Computed values

[PBE0@PBE] willemite-II silicon nitride, biaxially strained by -3% in the (111) plane: calculated direct gap E_g,dir = 6.259 eV; vs expt.: unstrained Si3N4 (cubic spinel, Fd-3m): band gap 4.8 eV (powder, soft X-ray absorption and emission spectroscopy)
[PBE0@PBE] monoclinic Bi3SbSeTe5 [Pm, monoclinic], -0.8% [100] uniaxial strain: calculated direct gap E_g,dir = 1.052 eV
[GGA-PBE] orthorhombic titanium zirconium tantalum silicide (TiZr2TaSi4) [Pmm2, orthorhombic], +2.4% [010] uniaxial strain: longest Si–X distance (X = first-shell neighbor) = 3.109 Å, mean transverse strain ε_trans = -1.026 %
[r2SCANh] CaMnF4 [I4/mcm]: calculated E_gap = 4.48 eV
[GGA-PBE] rhombohedral palladium cobalt selenide (PdCoSe2) [R-3m, rhombohedral], biaxially strained by -1.2% in the (0001) plane: average DOS within approximately ±0.2 eV of the Fermi level = 0.862 states/eV per atom, average v_F = 2.506 10⁵ m/s, energy relative to the unstrained structure = 1.851 meV atom⁻¹, average in-plane normal stress (+ tensile, − compressive) = -1.346 GPa
[SevenNet-0 (machine-learned potential)] orthorhombic potassium bismuth hafnium oxide (KBiHf2O6) [Pmm2, orthorhombic], +3% [010] uniaxial strain: energy relative to the unstrained structure = 6.398 meV atom⁻¹, applied uniaxial stress (σ > 0 for tension) = 4.645 GPa
[MACE-MPA-0 (machine-learned potential)] NiVTe4 [P21/m], -2.4% uniaxial strain along [010]: energy relative to the unstrained structure = 1.471 meV atom⁻¹, applied uniaxial stress (σ > 0 for tension) = -0.757 GPa
[PET-OMat-S (machine-learned potential)] Ti2Mo2C3 [R3m] (remark: without LO-TO splitting): top zone-centre optical mode = 669 1/cm
[GGA-PBE] tetragonal Mn-Pd-Zn compound Mn2PdZn [P4/mmm, tetragonal]: average DOS within approximately ±0.4 eV of the Fermi level = 0.774 states/eV per atom, largest single-site spin moment (m_max) = 3.532 Bohr magnetons
[PW91] cubic TiNi (nickel titanium) [Pm-3m, cubic], in the TiPt lattice: calculated E_gap = 0.00 eV; vs expt.: unstrained TiNi (austenite, Pm-3m): band gap 0 eV (metallic, no gap)
[GGA-PBEsol] MoFeSn [P63/mmc], -2% biaxial strain in the (0001) plane: strain perpendicular to the (0001) plane = 1.513 %
[r2SCAN+D3(BJ)] TaMo3S5Se3 [P3m1], +3% biaxial strain in the (0001) plane: a-axis lattice constant = 3.356 Å, c = 24.81 Å, mass density = 5.942 g cm⁻³, ⟨d_NN⟩ = 2.485 Å, shortest S–neighbor distance in the first coordination shell = 2.438 Å, longest S–X distance (X = first-shell neighbor) = 2.480 Å
[MACE-MPA-0 (machine-learned potential)] Ba2ZrTiO6 [P4/mmm], -1.5% biaxial strain in the (001) plane: volume = 14.0 Å3/atom
[GGA-PBE] orthorhombic SnSi2O6 [C222, orthorhombic], P = 2.5 GPa: volume = 16.1 Å3/atom
[GGA-PBE] Nb2CSi [Pmmn]: volume = 14.3 Å3/atom
[GGA-PBE] HfSSe, isolated sheet: enthalpy of formation = -1.46 eV atom⁻¹